Calculated properties

At the r²SCAN level, trigonal ordered Ge₀.₅Si₀.₅C (space group P3m1) shows a volume of 11.1 Å³/atom.
At the r²SCAN+rVV10 level, rhombohedral NaDyS₂ (space group R-3m) (remark: 4f levels left out) shows a theoretical Kane energy of the transition across the least direct gap of 2.52 eV.
According to r²SCANh, trigonal FeCrWO₆ (space group P312) has a largest atomic moment of 3.95 μB, a magnetisation of 0.26 T and a lead of parallel spins over the best other order of -81 meV per magnetic atom.
At the r²SCAN's bands fitted to HSE06's (with spin-orbit coupling) level, Ba8Au4AsP3 (space group Pm-3m) (temperature: 600, bands: hse06, carriers: holes, doping: 19) shows a band gap of the bands used, in HSE06 with spin-orbit coupling of 0.89 eV.
At the r²SCAN+U level, orthorhombic NiPd₃O₄ (space group Pmna) shows a magnetic moment of 0.00 μB/atom.
According to r²SCAN+U, rhombohedral bismuth manganite (space group R3) has a volume of 12.4 Å³/atom.
At the HSE06, on the structure from r²SCAN, of the electrons alone, at long wavelengths level, hexagonal K₆Ta₃Nb₃O₁₂(BO₃)₄ (space group P-62m) shows a refractive index in HSE06 of 1.947 and a birefringence in HSE06 of 0.059.
At the r²SCAN level, Al4Si3N8 (space group P3m1) shows a density of 3.23 g/cm³, an energy above competing phases of 243 meV/atom and a cohesive energy of 5.67 eV/atom.
According to GGA-PBEsol, the (210) surface of cubic Sc₃ZnN (space group Pm-3m) has a surface energy of 1.83 J/m2.
At the r²SCAN level, HfO2 (space group Pnma) shows a shear modulus of 95 GPa and a Young's modulus of 243 GPa. In the lab, HfO2 (P21/c) shows a shear modulus of 109.2 GPa (powder, sonic resonance at room temperature). In the lab, HfO2 (phase not stated) shows a Young's modulus of 220 GPa.
At the HSE06 level, rhombohedral Mg₄Sb₂Te (space group R-3m) shows a theoretical band gap of 0.70 eV.
At the r²SCAN level, tetragonal Ag₂InAlSe₄ (space group I-4) shows a magnetic moment of 0.00 μB/atom.
At the r²SCAN level, tetragonal copper aluminum sulfide (space group P-4m2) shows a volume of 18.3 Å³/atom. When CuAlS2 (I-42d) is measured, the volume is 18.38 Å³/atom (diffraction).
At the r²SCAN level, hexagonal Sc₄As₃Te (space group P6₃/mmc) shows a density of 5.10 g/cm³, an energy above competing phases of 1 meV/atom, a cohesive energy of 4.95 eV/atom and a states at Fermi level of 0.23 per eV per atom.
According to r²SCAN, rhombohedral Sc₃Mg₇N₂ (space group R-3m) has a volume of 19.1 Å³/atom.
At the HSE06 level, monoclinic WMoSe₂S₂ (space group Pm) shows a theoretical band gap of 1.41 eV. As measured, WMoSe2S2 (alloy, P63/mmc) has an optical gap of 1.74 eV (nanostructure, UV-Vis absorbance).
At the r²SCAN+rVV10 level, zincblende mercuric selenide (space group F-43m) shows a density of 8.00 g/cm³, a cohesive energy of 1.95 eV/atom and a states at Fermi level of 0.007 per eV per atom. In experiments on it, the density is 8.25 g/cm³ (sphalerite) and the cohesive energy is 1.82 eV per atom (298 K).
At the r²SCAN level, tetragonal Be₃SiAs₂Te₂ (space group P-4m2) shows a density of 4.62 g/cm³, an energy above competing phases of 19 meV/atom and a cohesive energy of 3.65 eV/atom.
At the r²SCAN's bands fitted to HSE06's (with spin-orbit coupling) level, IrGaSi (space group Aea2) (temperature: 900, bands: hse06, carriers: electrons, doping: 19) shows a band gap of the bands used, in HSE06 with spin-orbit coupling of 0.77 eV.
At the r²SCAN level, tetragonal W₂Al (space group I4/mmm) shows a density of 14.05 g/cm³, a cohesive energy of 6.49 eV/atom and a states at Fermi level of 0.741 per eV per atom.
At the r²SCAN level, cubic CsRbHfMoN₄ (space group P2₁3) shows a density of 5.48 g/cm³, an energy above competing phases of 10 meV/atom and a cohesive energy of 5.01 eV/atom.
At the Boltzmann equation in r²SCAN+U, with W's mass set to 48 level, MgGeWO6 (space group P42nm) (temperature: 300, mass of: W, mass: 48.0) shows a mean lattice thermal conductivity at 300 K by the Boltzmann equation in r2SCAN+U, with one element's mass changed of 11.87 W/(m K), a lattice thermal conductivity in its best direction at 300 K by the Boltzmann equation in r2SCAN+U, with one element's mass changed of 12.52 W/(m K), a lattice thermal conductivity in its worst direction at 300 K by the Boltzmann equation in r2SCAN+U, with one element's mass changed of 10.56 W/(m K), a ratio of the best direction's lattice thermal conductivity to the worst's at 300 K by the Boltzmann equation in r2SCAN+U, with one element's mass changed of 1.19, a mean lattice thermal conductivity with one isotope of each element at 300 K by the Boltzmann equation in r2SCAN+U, with one element's mass changed of 12.06 W/(m K) and a mean width of the phonons, as a share of their frequency, at 300 K by the Boltzmann equation in r2SCAN+U, with one element's mass changed of 1.60 %.
According to r²SCAN+rVV10, tetragonal HfCdAl₃₈Sb₄₀ (space group P-42m) has a volume of 29.4 Å³/atom.
At the r²SCAN level, the (22-1) surface of monoclinic ZnBe₂Te₃ (space group Cc) shows a surface energy of 0.54 J/m2.
According to r²SCAN, tetragonal TiMnH₄ (space group P4/mmm) has a shear modulus of 56 GPa and a Young's modulus of 140 GPa.
According to r²SCAN+rVV10, orthorhombic Zn₉Ga₄Te₁₁ (space group Pmm2) has a volume of 28.1 Å³/atom.
According to r²SCAN+rVV10, trigonal HgGe₄Te₅ (space group P3m1) has a density of 6.65 g/cm³, an energy above competing phases of 47 meV/atom and a cohesive energy of 2.97 eV/atom.
According to HSE06, rhombohedral ZnBe₄Te₄Se (space group R3m) has a theoretical least direct gap of 2.57 eV, a theoretical band gap with spin-orbit coupling of 2.26 eV, a density of 5.10 g/cm³ and an energy above competing phases of 34 meV/atom.
At the GGA-PBEsol level, the (10-17) surface of hexagonal Mo₄N₃H (space group P6₃/mmc) shows a surface energy of 2.54 J/m2.
At the LDA level, the (0001) surface of trigonal Rb₃Au₃Zn₄ (space group P-3m1) shows a surface energy of 0.25 J/m2.
At the HSE06 level, monoclinic GaSi₃C₃N (space group Pm) shows a lattice thermal conductivity along a at 300 K by the Boltzmann equation in HSE06 of 153.97 W/(m K), a lattice thermal conductivity along b at 300 K by the Boltzmann equation in HSE06 of 199.63 W/(m K), a lattice thermal conductivity along c at 300 K by the Boltzmann equation in HSE06 of 154.22 W/(m K), a free path beyond which half of the heat is carried at 300 K by the Boltzmann equation in HSE06 of 898.1 nm, a mean lattice thermal conductivity with one isotope of each element at 300 K by the Boltzmann equation in HSE06 of 181.85 W/(m K) and a share of the heat-carrying phonons' scattering that is by four-phonon collisions at 300 K by the Boltzmann equation in HSE06 of 1.7 %.
At the r²SCAN level, cubic FeZn₃ (space group Pm-3m) shows a shear modulus of 58 GPa and a Young's modulus of 149 GPa.